Computed values

C₁₅H₁₄Br₂N₂O₃ [P1̄, no. 2] / r2SCAN+rVV10 / C 2p electron count per atom (filled states): 2.7 / normalized first moment of the occupied C 2p projected density of states about the VBM: -5.15 eV / H 1s electron count per atom (filled states): 0.6 / normalized first moment of the occupied H 1s projected density of states about the VBM: -6.06 eV / O 2p electron count per atom (filled states): 4.6 / normalized first moment of the occupied O 2p projected density of states about the VBM: -4.12 eV
NH₄NaLi₂S₂O₈ [C2, no. 5] / DFT (r2SCAN) / electron DOS mass m_de: 0.60 m₀ / effective density of states in the conduction band at room temperature: 1.2e+19 per cm³ / energy distance from the lowest conduction band to the next: 0.55 eV / effective mass of holes: 15 m₀ / hole DOS effective mass: 14 m₀ / N_v at room temperature: 1.3e+21 per cm³
Y3Pd2Si4 [C2/m] / DFT (r2SCAN) / volume: 19.7 Å3/atom
Zn(IO₃)₂ (zinc iodate) [P2₁, no. 4] / DFT (r2SCAN) / pressure derivative of the band gap: -80.1 meV/GPa / theoretical slope of E_g versus the natural logarithm of volume: 2.25 eV / theoretical logarithmic volume derivative of the minimum direct bandgap: 1.88 eV / inverse volume compressibility: 28.1 GPa [observed: bulk modulus 21.6 GPa (powder, high-pressure X-ray diffraction)]
TcFr₂Br₆ [Fm3̄m, no. 225] / r2SCAN+rVV10 shifted to the HSE06 gap / photon energy at which the direct absorption coefficient reaches 10 μm⁻¹: 3.04 eV / direct contribution to the absorption coefficient at 589 nm: 0.00 per μm / η_max of an ideal 0.5 μm thick solar cell (direct transitions only): 4.8 %
Li2MgVO4 [P2/m] / r2SCAN+U / distance between the nearest vanadium and oxygen atoms: 1.86 angstrom / distance between the nearest magnesium and oxygen atoms: 2.04 angstrom / distance between the nearest lithium and oxygen atoms: 2.05 angstrom
AgPdSc₂ [P4/mmm, no. 123] / DFT (r2SCAN) (remark: metallic, and in good metals electrons carry most of the heat) / electronic part of the thermal conductivity at room temperature derived from the electrical resistivity via the W–F law: 43 W/mK / B/G: 3.01 / speed of sound (longitudinal): 4.71 km s⁻¹ / v_t: 2.26 km s⁻¹ / Debye sound velocity v_D: 2.54 km s⁻¹ / Θ_D: 284 K / minimum lattice thermal conductivity κ_min: 0.72 W/mK
Zr₂GdLaO₇ [Imma, no. 74] / DFT (r2SCAN) / E_form: -3.77 eV atom⁻¹